Simulation summary

PBE+D3(BJ) predicts that SbVSe$_4$ [P3m1] has a net spin moment of 0.2 μB per atom.
r2SCAN meta-GGA predicts that PtCu2 [I4/mmm] has a D(E) averaged from about 0.2 eV below to about 0.2 eV above E$_F$ of 0.338 states/eV per atom and a mean Fermi velocity ⟨v$_F$⟩ of 8.585 10⁵ m/s.
MACE-MPA-0 (machine-learned potential) predicts that GeWO$_5$ [Amm2] has a softest optical mode frequency at q = 0 (negative if unstable) of 80.88 cm⁻¹.
Experimentally, LaFeO3 (orthorhombic perovskite, Pnma) at ambient pressure has a saturation moment per atom of 0.0088 μB (single crystal, in a saturating field, weak ferromagnetic moment of canted antiferromagnet, bulk). r2SCAN meta-GGA predicts that cubic LaFeO$_3$ (P = 2.5 GPa) (remark: doubtful) has a net spin moment of 0.8 μB per atom.
DFT (PBE) predicts that Ga2ScAlO6 [R3] has a softest optical mode frequency at q = 0 (negative if unstable) of 162.4 cm⁻¹, a direction-averaged optical dielectric constant of 4.267, a directionally averaged long-wavelength refractive index of 2.066 and an optical birefringence (extraordinary minus ordinary) of -0.056.
r2SCAN+rVV10 gives TaW$_2$MoS$_8$ [Pmm2] a D(E) averaged from about 0.4 eV below to about 0.4 eV above E$_F$ of 0.204 states/eV per atom.
DFT (PBEsol) predicts that InGaAlAs$_3$ [Imm2] has a unit-cell parameter a of 4.103 Å, a cell length b of 4.111 Å, a c lattice constant of 17.43 Å, a mass per unit volume of 4.927 g cm⁻³ and an average nearest-neighbor distance ⟨d$_{NN}$⟩ of 2.491 Å.
PET-OMAD-S (machine-learned potential) predicts that YSc2GaN4 [I4/mmm] has a Hill-averaged shear modulus G$_H$ of 119.2 GPa, an E$_{Hill}$ of 295.0 GPa, an elastic constant C$_{11}$ of 328.2 GPa, an elastic constant C$_{12}$ of 79.02 GPa, an elastic constant C$_{13}$ of 123.9 GPa and an elastic constant C$_{33}$ of 388.0 GPa.
DFT (PBE) gives Si$_3$GeN$_4$SeO [P1] (+0.75% (100) biaxial strain) an average electron effective mass of 0.45 m_0.
When GdTaO4 (P2/c) is measured, the volume is 12.61 Å³/atom (diffraction). DFT (PBEsol) predicts that GdTaO4 [P2/c] has an average volume per atom of 12 Å3/atom.
r2SCAN meta-GGA predicts that Y$_2$InGaO$_6$ [R3] (P = 16 GPa) has a unit-cell parameter a of 5.421 Å, a c lattice constant of 13.91 Å, a mass per unit volume of 6.451 g cm⁻³, an average nearest-neighbor distance ⟨d$_{NN}$⟩ of 2.019 Å, a distance from oxygen to the closest atom in its first coordination shell of 1.948 Å and a longest O bond length in the first coordination shell of 2.359 Å.
DFT (PBE) predicts that In$_2$GeSiO$_7$ [Cm] (+1.2% (010) biaxial strain) (remark: doubtful) has a reciprocal of the direction-averaged inverse hole effective mass of 2.696 m_0.
In experiments on HgTe (F-43m), the band gap is 0.0 eV (300 K). HSE06 hybrid DFT gives cinnabar HgTe a theoretical direct gap E$_g$,dir of 0.951 eV.
DFT (PBE) gives VSi [Cmmm] a D(E) averaged from about 0.2 eV below to about 0.2 eV above E$_F$ of 0.724 states/eV per atom and a mean Fermi velocity ⟨v$_F$⟩ of 4.471 10⁵ m/s.
SevenNet-0 (machine-learned potential) predicts that Hf$_3$SiO$_8$ [Cmmm] (Pmmn-ordered) has an average volume per atom of 11 Å3/atom.
PBE+D3 predicts that K$_2$Sb$_2$Al$_2$O$_7$ [P$\bar{3}$m1] ([1$\bar{1}$00]–[0001] shear strain: +1.2%) has a strain-induced change in total energy of 0.080 meV atom⁻¹ and a shear stress of 0.122 GPa.
PET-OMAD-S+D3(BJ) (machine-learned potential) predicts that PbSnO$_2$ [P4/nmm] ((001)-plane biaxial strain: +1.6%, cell clamped out of plane) has a softest optical mode frequency at q = 0 (negative if unstable) of 38.87 cm⁻¹.
PBE0 gives La2RuTiO6 [Fm-3m] (at 5 GPa) a theoretical E$_{gap}$ of 1.8 eV.
optB88-vdW predicts that YInAlN$_3$ [P3m1] has a bulk modulus K of 174 GPa.
DFT (PBE) gives La$_7$Ni$_4$B$_9$ [C2/m] a unit-cell parameter a of 12.31 Å, a cell length b of 5.502 Å, a c lattice constant of 12.01 Å and a conventional-cell β of 112.4 °.
PBE+D3(BJ) predicts that SnCdO$_2$ [P4mm] (in the unit cell of SnZnO$_2$) has an average electron effective mass of 0.34 m_0.
DFT (PBE) predicts that V$_3$PbC [Pm$\bar{3}$m] has a formation energy from the elements of 0.0 eV atom⁻¹.
PET-OMAD-S (machine-learned potential) predicts that β-V$_2$N (+0.5% uniaxial strain parallel to [11$\bar{2}$0]) has a strain-induced change in total energy of 0.218 meV atom⁻¹ and a σ$_{uniaxial}$ (tensile > 0) of 1.473 GPa.
PBE0 predicts that ScAu2FeO4 [C2/m] (-1% biaxial strain in the (001) plane) has a theoretical E$_{gap}$ of 2.0 eV.